{"compound": "Si5C3", "space_group": "Pm", "method": "PET-MAD-S 1.6 (machine-learned potential)", "atomic volume [Å³ per atom]": 13}
{"compound": "monoclinic Pb5Ge3O8", "space_group": "Cm", "system": "-1% biaxial strain in the (010) plane", "method": "rev-vdW-DF2", "atomic volume [Å³ per atom]": 17}
{"compound": "Co2FeMg", "space_group": "P4/mmm", "method": "EAM (force field)", "remark": "doubtful: it relaxed to a cell whose proportions differ from the given one's by over 8%", "atomic volume [Å³ per atom]": 14}
{"compound": "YScSi2O7", "space_group": "C2", "system": "-0.5% biaxial strain in the (001) plane", "method": "PBE", "atomic volume [Å³ per atom]": 12}
{"compound": "orthorhombic BaAg2SnSe4", "space_group": "I222", "system": "-1.5% uniaxial strain along [001]", "method": "PBEsol", "atomic volume [Å³ per atom]": 27, "experimental value": "unstrained BaAg2SnSe4 (I222): volume 27.81 Å³/atom (298 K, diffraction)"}
{"compound": "monoclinic HfSnS3O", "space_group": "Cm", "system": "+3.6% uniaxial strain along [010]", "method": "PBE", "atomic volume [Å³ per atom]": 22}
{"compound": "Al4ZrC4", "space_group": "P-3m1", "system": "-2% uniaxial strain along [1-100]", "method": "SevenNet-0 (machine-learned potential)", "atomic volume [Å³ per atom]": 12}
{"compound": "rhombohedral AgCrSeTe", "space_group": "R3m", "system": "-1.5% biaxial strain in the (0001) plane", "method": "SevenNet-0 (machine-learned potential)", "atomic volume [Å³ per atom]": 23}